Computed values

* ordered GaTe0.5Se0.5 (space group R3m, #160), +2.25% uniaxial deformation along [1-100]: SCAN computed smallest direct gap 0.423 eV; vs measured: GaTe0.5Se0.5 (alloy, monoclinic, C2/m): band gap = 1.8 eV (nanostructure, photoluminescence)
* InN3ScY (space group P3m1, #156): B3LYP computed smallest direct gap 3.617 eV
* Al2BiLaO6 (space group Fm-3m, #225): PBE0@PBE computed smallest direct gap 4.462 eV
* tetragonal tungsten(VI) oxide (space group P4/nmm, #129), +0.75% biaxial strain parallel to (001): HSE06@PBE computed smallest direct gap 2.189 eV; vs measured: unstrained WO3 (P21/c): smallest direct gap = 3.5 eV (direct optical gap, photoelectrochemical)
* elpasolite Cs2NaLaCl6 (space group Fm-3m): HSE03 computed smallest direct gap 6.267 eV
* WSTe (space group P-6m2), -1.2% biaxial strain in the (0001) plane: PBE+D3(BJ) (remark: doubtful: the gap is so narrow that the bands may be crossed or inverted) computed smallest direct gap 0.373 eV
* MgZnSe2 (space group P3m1), +0.75% uniaxial strain along [11-20]: DFT-PBE computed smallest direct gap 1.523 eV
* InGaAlAs3 (space group Cm), +1% uniaxial strain along [001]: GW (G0W0@PBE) computed smallest direct gap 1.255 eV
* TiSiC2 (space group P63mc): PBE0 computed smallest direct gap 2.705 eV
* GeSiO4 (space group P21): DFT-PBEsol computed smallest direct gap 4.440 eV
* bismuth(III) telluride, 2D sheet: HSE06@PBE computed smallest direct gap 1.671 eV
* PtS3SeSn (space group P3m1, #156), -2.4% biaxial strain parallel to (0001): DFT (LDA) computed smallest direct gap 1.163 eV